DFT results

- CsHgSbSe₃ (Cmcm): HSE06 calculated Eg 1.03 eV [measured: band gap = 1.6 eV (powder, diffuse reflectance)]
- CsYTe2 (R-3m): HSE06 calculated Eg 1.95 eV
- Ta3BN (Pnma): PBEsol, at 300 K with vibrations atomic volume at 300 K with phonon contributions (PBEsol) 12.43 Å³/atom
- LaNi₂Ru₃ (P6/mmm): PBEsol volume per atom 15.6 Å³/atom
- KMnVO₄ (Cmcm): r2SCAN+U density 3.58 g/cm3
- Li₄Cr₃VO₈ (C2/m): r2SCAN+U net magnetization 0.06 μ_B/atom
- PON (I4̄m2): r²SCAN density 2.58 g/cm3, signed distance to the hull of all other phases (positive above) -55 meV per atom, E_coh per atom 4.95 eV atom⁻¹
- β-KBiSe₂: HSE06 calculated minimum direct band gap 2.11 eV [measured: KBiSe2 (alloy, Fm-3m): band gap = 0.84 eV (diffuse reflectance)]
- K₂Fe₂O₅ (C2/m): r²SCAN formation energy from the elements -1.60 eV atom⁻¹
- ZnRhF₇ (Imma): HSE06 calculated minimum direct band gap 2.14 eV
- Zr₂As (P6₃/mmc): r²SCAN net magnetization 0.00 μ_B/atom
- KIn(CN₂)₂ (C2/m): an optimally tuned hybrid with spin-orbit coupling calculated Eg 4.87 eV
- CdSiAs₂ (Pna2₁): PET-MAD scaled to r2SCAN+rVV10, in a cluster expansion on structures that the potential relaxed and DFT didn't order–disorder transition temperature 3351 K, temperature of complete disorder from a cluster expansion fitted to a machine-learned potential and scaled to DFT 3456 K, antisite fraction at 1000 K (MLIP cluster expansion scaled to DFT) 0.0 %, ordering energy from an MLIP-based cluster expansion, scaled to DFT 137 meV per atom
- Li3Cr3Te4I4 (R3m): r²SCAN signed distance to the hull of all other phases (positive above) 130 meV per atom
- ScZrTi₂As₂ (I4mm): r²SCAN G-modulus 78 GPa, modulus of elasticity 194 GPa
- Rb₂TeI₆ (Fm3̄m): HSE06 calculated minimum direct band gap 2.18 eV